DFT results

CrMoO6, sheet, -0.5% biaxial strain in its plane
functional: LDA+U
remark: doubtful
ionization potential: 8.7 eV

InAlNSb [P3m1]
functional: PBE+D3(BJ)
remark: without LO-TO splitting
highest-frequency Γ mode without LO–TO splitting: 655 1/cm

SnSi3O8 [C2]
functional: rigid-ion Morse (force field)
frequency of the lowest Γ-point optical mode (negative values denote imaginary frequencies): 87.46 1/cm

intermetallic AgAl [P-6m2]
functional: r²SCAN+rVV10
density of states within about 0.2 eV of the Fermi energy: 0.216 states/eV per atom
Fermi-surface average of v_F: 10.41 10⁵ m/s
directionally averaged bare plasma frequency: 6.679 eV
bare in-plane plasma frequency ω_p,ab: 6.643 eV
bare c-axis plasma frequency ω_p,c: 6.752 eV
ρ × λ (directional average): 13.31 10⁻¹⁶ Ω m²

MnPtAgGe [F-43m], on the lattice of MnCoAgGe
functional: DFT-PBEsol
net spin moment: 1.0 μB per atom

B2PN [P-4m2]
functional: PET-OMAD-S (machine-learned potential)
E_f: -0.4 eV per atom

Si3Ge3N8 [Pm], -0.75% biaxial strain in the (001) plane
functional: PBEsol+D3(BJ)
remark: doubtful: it includes the strain energy of another functional's geometry
strain energy: 1.895 meV/atom

zinc-blende InSb [F-43m]
functional: PET-MAD-S 1.6 (machine-learned potential)
VRH shear modulus G: 21.38 GPa
E_Hill: 55.28 GPa
elastic constant C11: 62.62 GPa
elastic constant C12: 35.39 GPa
elastic constant C44: 28.94 GPa
Poisson's ratio (Voigt–Reuss–Hill average): 0.293
expt.: shear modulus 23 GPa (isotropic average), Young's modulus 61.9 GPa (zincblende, isotropic polycrystal average), C11 66.99 GPa (zincblende, single crystal, 300 K), C12 36.7 GPa (ZnS type, single crystal, adiabatic), C44 30.2 GPa (cubic, single crystal, 298 K), Poisson's ratio 0.298 (isotropic average of measured elastic constants)

TiSi2O6 [C222]
functional: DFT-PBE
unit-cell parameter a: 5.179 Å
lattice parameter b: 9.493 Å
c-axis lattice parameter: 5.855 Å
calculated density: 2.308 g/cm^3
mean distance to the closest neighbouring atom: 1.650 Å
distance from titanium to the closest atom in its first coordination shell: 1.814 Å

PbSi3C2Ge2 [P3m1]
functional: rev-vdW-DF2
V/N: 16 Å3/atom

MgCuNCl [I-4m2]
functional: PET-MAD-S 1.6 (machine-learned potential)
E_f: -0.3 eV per atom

SrPbTi2O6 [Amm2], -1% biaxial strain in the (001) plane
functional: DFT-PBEsol
maximum first-shell bond length around lead: 2.490 Å
strain perpendicular to the (001) plane: 1.940 %

manganese cobalt phosphide (MnCoP) [Pnma], (100)-plane biaxial strain: -1%
functional: DFT-PBEsol
maximum first-shell bond length around phosphorus: 2.473 Å
strain perpendicular to the (100) plane: 0.981 %

Hf2S2SeTe, two-dimensional crystal, +2.4% equibiaxial in-plane strain
functional: DFT-PBEsol
mean distance to the closest neighbouring atom: 2.618 Å
distance between the outermost atomic planes: 3.184 Å
distance from sulfur to the closest atom in its first coordination shell: 2.527 Å
maximum first-shell bond length around sulfur: 2.552 Å

molybdenum tin sulfide (MoSn3S8) [R-3m], (11-20)-plane biaxial strain: -3.6%
functional: MACE-MPA-0 (machine-learned potential)
strain energy: 16.27 meV/atom
avg. in-plane stress (+ = tension): -3.347 GPa

rock-salt indium mononitride [Fm-3m], (001)-plane biaxial strain: -1.5%
functional: DFT-PBEsol
frequency of the lowest Γ-point optical mode (negative values denote imaginary frequencies): 212.4 1/cm